With GW (G0W0 from PBE), we obtain for thallium(I) hexafluorosilicate in Fm-3m, no. 225 a computed minimum direct energy gap of 7.653 eV.
Calculations on cubic perovskite cesium calcium fluoride in Pm-3m, no. 221 with PBEsol yield a Hill-averaged shear modulus GH of 29.17 GPa, a Hill Young's modulus EH of 74.01 GPa, an elastic tensor component C11 of 107.1 GPa, an elastic tensor component C12 of 26.37 GPa and an elastic tensor component C44 of 23.42 GPa. In the lab, CsCaF3 (Pm-3m) shows a shear modulus of 30.6 GPa (Voigt average of measured elastic constants), a C11 of 102 GPa, a C12 of 25.3 GPa and a C44 of 25.5 GPa.
With PBEsol, we obtain for YPtSb in F-43m (at 0.5 GPa) (remark: without LO-TO splitting) a top zone-centre optical mode of 187 cm⁻¹.
Calculations on LuCu2Si2 in I4/mmm, no. 139 with r2SCAN yield a bulk resistivity × MFP, c direction of 18.78 10⁻¹⁶ Ω m².
With PBEsol, we obtain for TiMoN2 in P-6m2 (remark: doubtful) a bulk resistivity at room temperature of 42.7 uOhm cm.
Calculations on zinc-blende Si0.5Ge0.5 in F-43m, no. 216 with PET-OMAD-S (machine-learned potential) yield a B0 of 77 GPa.
With PBEsol, we obtain for ordered Sc0.5Al0.5N in P4/nmm, no. 129 (+2.4% biaxial strain in the (001) plane) a Hill-averaged shear modulus GH of 152.0 GPa, a Hill Young's modulus EH of 360.9 GPa, an elastic tensor component C11 of 373.4 GPa, an elastic tensor component C12 of 15.63 GPa and an elastic tensor component C13 of 133.8 GPa.
Calculations on defect chalcopyrite cadmium gallium telluride with PBEsol yield a θD from the mean sound velocity of 182.7 K.
With LDA, we obtain for SrHCl in P4/nmm a volume per atom of 18.0 Å^3/atom. Experiment gives SrHCl (P4/nmm) a volume of 19.55 Å³/atom (diffraction).
With r2SCAN, we obtain for ordered Ga0.5Al0.5Sb in P-4m2, no. 115 (+2.25% biaxial strain in the (001) plane, other dimensions held) a computed minimum direct energy gap of 0.619 eV.
With PBEsol, we obtain for L12 Zr3Al a computed electronic band gap of 0.00 eV. When it is measured, the band gap is 0 eV (a metal, no gap).
Calculations on HfZrC in R3m, no. 160 with PBEsol yield an enthalpy of formation of -0.70 eV per atom.